DFT results

1. TiAs2O7 (Pa-3): a learned potential, on a structure that the potential relaxed and DFT didn't volume by a learned potential, on a structure that it relaxed and DFT didn't 14.81 Å³ per atom, formation energy by a learned potential, on a structure that it relaxed and DFT didn't -1.901 eV per atom, energy above rivals by a learned potential, on a structure that it relaxed and DFT didn't 66 meV per atom; vs expt.: TiAs2O7 (C2/c): volume 12.46 Å³/atom (298 K, diffraction)
2. Mg5Al2O8 (P-3m1): a learned potential, on a structure that the potential relaxed and DFT didn't volume by a learned potential, on a structure that it relaxed and DFT didn't 9.68 Å³ per atom, formation energy by a learned potential, on a structure that it relaxed and DFT didn't -3.178 eV per atom, energy above rivals by a learned potential, on a structure that it relaxed and DFT didn't 88 meV per atom